DFT results

- MoSSe in Cm, +0.75% biaxial strain in the (100) plane: HISS+SOC theoretical Eg 1.28 eV; vs measured: MoSSe (Janus 1H monolayer, P3m1): optical gap 1.75 eV (monolayer, 77 K, photoluminescence)
- FeScB2O6 in R-3: HSE06 (remark: not the ground state) theoretical Eg 3.61 eV
- VSnTaS6 in P3m1: rVV10 theoretical Eg 0.00 eV
- ZnPbSeTe in R3m, in the unit cell of HgZnSeTe: B3LYP+SOC theoretical Eg 1.44 eV
- Sc4TiO4 in I4/m, on the lattice of Sc4TiN4: HSE06 theoretical Eg 0.00 eV
- α-quartz GeO2 in P3_121: QSGW theoretical Eg 7.87 eV; vs measured: band gap 6.6 eV (hexagonal, quartz type)
- AlBP2 in P3m1, at 3 GPa: HSE12 theoretical Eg 1.28 eV
- Pb4CaSe5 in I4/m: HSE06 theoretical Eg 1.46 eV
- wurtzite CdS: WC theoretical Eg 1.01 eV; vs measured: band gap 2.53 eV (298 K)
- CuMoBa2N in P4/mmm: HSE06 theoretical Eg 0.00 eV
- AlGe2Sb in I-42d, +1.6% isotropic strain within the (001) plane: HSE06 theoretical Eg 0.61 eV
- BaAu2Te2 in I4/mmm: HSE06 theoretical Eg 0.78 eV
- ordered Hf0.5Ti0.5Ru in Fm-3m: r²SCAN theoretical Eg 0.00 eV
- In2CdSrGe in I4mm: LDA theoretical Eg 0.00 eV
- GaZn2SrGe in Fmm2: r²SCAN theoretical Eg 0.00 eV
- Ba2SiGeO6 in P21: GW (G₀W₀@r2SCAN) theoretical Eg 6.53 eV
- InSc2N3 in Pmmm: HSE06 theoretical Eg 1.75 eV
- RhBiSe in P213: r2SCAN+SOC theoretical Eg 0.31 eV
- ordered AlTe0.5Se0.5 in C2: r²SCAN theoretical Eg 0.00 eV
- HfSn3O8 in Pmmm: HSE06 theoretical Eg 3.43 eV
- PtNbSi2 in P4/nmm: HSE06 theoretical Eg 0.00 eV
- Zr3As4 in I-43d: r²SCAN theoretical Eg 0.00 eV
- CuCoHf2Ge2 in P3m1: r²SCAN theoretical Eg 0.00 eV
- Li2Al in Cmcm, on the lattice of Li2Ga: HSE06 theoretical Eg 0.00 eV